Calculated properties

ZnHfP2 [R3m], under 4 GPa pressure / PBE / change in volume: -5.530 %
WSnS4 [P3m1] / optB88-vdW / density of states within about 0.2 eV of the Fermi level: 0.234 states/eV per atom
Ti3MoAl8 [Amm2], under uniaxial strain of -1.5% in the [100] direction / MACE-MPA-0 (machine-learned potential) / volume: 15.5 Å³ per atom
LuNiGe2 [Immm] / PBE / energy of formation: -0.65 eV per atom
2H-AlP, under 4 GPa pressure / B3PW91 / calculated band gap: 3.26 eV [experimental value: AlP (F-43m) at ambient pressure: band gap = 2.45 eV (300 K, indirect)]
TiCoCuAl [Pmmm] / PBEsol / energy of formation: -0.34 eV per atom
rocksalt CsBr, -4.5% biaxial strain parallel to (001), zero out-of-plane strain / PBE / energy relative to the unstrained cell: 21.52 meV/atom / mean in-plane stress, positive in tension: -1.765 GPa
Mg2TlAl [F-43m], lattice fixed to that of Mg2TlIn / PBE (remark: doubtful) / mean Fermi velocity: 9.228 10⁵ m/s
CoAuSb4 [C2/m] / LDA (VWN) / density of states within about 0.2 eV of the Fermi level: 0.575 states/eV per atom
In2PSb [R3m] / PBE (remark: without LO-TO splitting) / top optical phonon: 280 cm⁻¹
GeTe, 2D form / PBE / mean in-plane Young's modulus of the sheet: 37.61 N/m
Ti2ZrCN2 [P3m1] / r2SCAN / lattice constant a: 3.116 Å / lattice constant c: 7.602 Å / density: 5.896 g/cm³ / mean distance to the nearest neighbour: 2.170 Å / shortest distance from C to its first shell of neighbours: 2.156 Å / longest distance from C to its first shell of neighbours: 2.264 Å
Li3Ru3PdO8 [R-3m] / PBEsol / volume: 10.0 Å³ per atom
L10 NiFe [P4/mmm], biaxially strained by -1% in the (001) plane / PBE / strain normal to the (001) plane: 0.976 %
LiGaSTe [Aem2] / PBEsol / density: 3.993 g/cm³ / mean distance to the nearest neighbour: 2.423 Å / lattice constant a: 8.464 Å / lattice constant b: 8.345 Å / lattice constant c: 11.13 Å / mean distance from the Li site to its 4 nearest neighbours: 2.608 Å
HfZrCl8 [P2], +1.5% biaxial strain parallel to (001), zero out-of-plane strain / r²SCAN+D3(BJ) / energy relative to the unstrained cell: 0.802 meV/atom / mean in-plane stress, positive in tension: 0.539 GPa
cubic LaAlO3 [Pm-3m], biaxially strained by +0.5% in the (001) plane / PET-OMat-S (machine-learned potential) / volume: 11.1 Å³ per atom [experimental value: unstrained LaAlO3 (Pm-3m): volume = 11.11 Å³/atom (diffraction)]
WMo3Te8 [P-6m2], under uniaxial strain of +2% in the [1-100] direction / r²SCAN+rVV10 / hole mass (harmonic mean over directions): 1.340 m_e
PbAl2TiO6 [I-42m] / GW (G0W0 from PBE) (remark: doubtful: the step to a band edge, which was taken from another method's bands, may not hold here) / calculated smallest direct gap: 2.747 eV
Hf3TiS8, 2D form, in-plane ε_xx = ε_yy = -1% / PBEsol / lowest optical phonon at the zone centre (negative if imaginary): -57.73 cm⁻¹
rock-salt MgS [Fm-3m], +2% biaxial strain in the (001) plane, other dimensions held / LDA / static permittivity: 16.6 [experimental value: unstrained MgS (rock salt, Fm-3m): static permittivity = 11]
CoNiSi4 [R-3m], biaxially strained by +0.5% in the (10-10) plane / SevenNet-l3i5 (machine-learned potential) / energy relative to the unstrained cell: 0.353 meV/atom / mean in-plane stress, positive in tension: 0.886 GPa
CsRbGe2Cl6 [Pm], under uniaxial strain of +0.8% in the [100] direction / PBEsol / lattice constant a: 5.876 Å / lattice constant b: 6.995 Å / lattice constant c: 7.948 Å / density: 3.057 g/cm³ / mean distance to the nearest neighbour: 2.544 Å / shortest distance from Ge to its first shell of neighbours: 2.328 Å
TiMoAl4 [Amm2] / LDA / density of states within about 0.2 eV of the Fermi level: 0.486 states/eV per atom